Simulation summary

We ran PET-OMat-S (machine-learned potential) on ZnRuLaB₂ (I4̄m2) and found that its E_f is -0.14 eV per atom. When Sb₂S₂Se (R3̄m) is calculated with ωB97X, the computed bandgap is 5.40 eV. When Sb2S2Se (alloy, Pnma) is measured, the band gap is 1.42 eV (film, optical transmission).